Computed values

DFT-PBEsol gives CsRbSn2O3 (R-3m) (-1.6% biaxial strain in the (10-10) plane) (remark: without LO-TO splitting) a highest zone-center phonon of 680 cm-1.

DFT-r2SCAN predicts that hexagonal La2O3 (under biaxial strain of +0.8% in the (10-10) plane) has a volume of 16 Å³/atom. Experimentally, unstrained La2O3 (Ia-3) has a volume of 18.62 Å³/atom (diffraction).

DFT-PBEsol gives monoclinic ordered In0.75Al0.25P0.75As0.25 (Cm) a volume of 25 Å³/atom.

PET-OMat-S (machine-learned potential) gives Sc2ZrGaC (P4/mmm) (remark: without LO-TO splitting) a highest zone-center phonon of 562 cm-1.

DFT-r2SCAN gives cubic ordered Hf0.25Ti0.75P (Pm-3m) (constrained to the HfZr3P4 lattice) a density of states within about 0.2 eV of the Fermi level of 0.736 states/eV per atom.

DFT-PBEsol predicts that rhombohedral ordered Mg0.2Cd0.4Zn0.4Te (R3m) has an elastic constant C13 of 27.84 GPa, an elastic constant C33 of 78.11 GPa, an elastic constant C44 of 12.80 GPa, a Poisson's ratio (Hill average) of 0.335, a longitudinal speed of sound in a polycrystal of 3.441 km/s and a transverse speed of sound in a polycrystal of 1.715 km/s.

rVV10 gives monoclinic NSbTe (P2_1/c) ((001) in-plane biaxial strain of +3%, no out-of-plane cell relaxation) an energy relative to the unstrained cell of 2.424 meV/atom and a mean in-plane stress, positive in tension of 0.368 GPa.

MACE-MPA-0 (machine-learned potential) predicts that monoclinic AlAs5B2Ga2 (Cm) (remark: without LO-TO splitting) has a highest zone-center phonon of 434 cm-1.

rSCAN gives Heusler Co2FeGa a density of states within about 0.2 eV of the Fermi level of 0.379 states/eV per atom, a mean Fermi velocity of 5.078 10⁵ m/s, a spin polarisation near the Fermi level of -2.55 % and a largest spin moment on one atom of 2.919 μB.

r²SCAN+D3(BJ) gives Sc2Ge (P-3m1) a volume of 25 Å³/atom.

PET-OMat-S (machine-learned potential) predicts that rhombohedral ordered YTe0.5S0.5 (R3m) has an elastic constant C44 of 58.59 GPa, a Poisson's ratio (Hill average) of 0.255, a longitudinal speed of sound in a polycrystal of 4.805 km/s, a transverse speed of sound in a polycrystal of 2.756 km/s and an elastic Debye temperature of 311.7 K.

PET-OMat-S (machine-learned potential) predicts that L10 RhV has a lowest optical phonon at the zone centre (negative if imaginary) of 160.1 cm⁻¹.

PBEsol0+SOC gives monoclinic ordered ZnSiP0.5Sb1.5 (C2) a lowest optical phonon at the zone centre (negative if imaginary) of 67.37 cm⁻¹.

MGGAC gives tetragonal ordered CdGe0.5Si0.5P2 (I-4) (at a pressure of 3 GPa) a calculated band gap of 1.9 eV.

PET-OMat-S (machine-learned potential) predicts that cubic Al4NbZr (F-43m) (under biaxial strain of +0.5% in the (001) plane) (remark: without LO-TO splitting) has a highest zone-center phonon of 500 cm-1.

GFN1-xTB (tight binding) predicts that rhombohedral CNTiV (R3m) has a lowest optical phonon at the zone centre (negative if imaginary) of 185.8 cm⁻¹.

DFT-r2SCAN predicts that trigonal GaIn2Na3O6 (P-31m) (under uniaxial strain of -2% in the [0001] direction) has a lowest optical phonon at the zone centre (negative if imaginary) of 94.34 cm⁻¹, a mean electronic relative permittivity of 3.468, a long-wavelength refractive index (mean over directions) of 1.862 and a birefringence (extraordinary less ordinary index) of -0.203.

RPA@r²SCAN predicts that rock-salt CaO has a formation energy of -3.2 eV/atom. Experimentally, it has a formation enthalpy of -151.9 kcal/mol (rock-salt, 298 K).

DFT-r2SCAN predicts that ZnGeO3 (Amm2) (remark: without LO-TO splitting) has a highest zone-center phonon of 848 cm-1.

DFT (LDA) gives orthorhombic KTe (Pbam) a calculated band gap of 0.6 eV.

DFT-r2SCAN predicts that trigonal ordered Hg0.25Zn0.75Se (P3m1) has a lowest optical phonon at the zone centre (negative if imaginary) of 24.70 cm⁻¹, a mean lattice thermal conductivity at 300 K of 2.430 W/(m K), a lattice thermal conductivity across the c axis at 300 K of 3.100 W/(m K) and a mean lattice thermal conductivity at 300 K with a single isotope of each element of 2.513 W/(m K).

DFT-PBEsol gives monoclinic HgPb2S5Sn2 (Cm) a volume of 25 Å³/atom.

DFT-r2SCAN predicts that TaNb2Ti2N5 (P3m1) (on the lattice of TaNb2V2N5) has a density of states within about 0.2 eV of the Fermi level of 0.452 states/eV per atom.

OFR2 gives orthorhombic CSi4Sn (Imm2) (at a pressure of 8 GPa) a density of states within about 0.2 eV of the Fermi level of 0.225 states/eV per atom.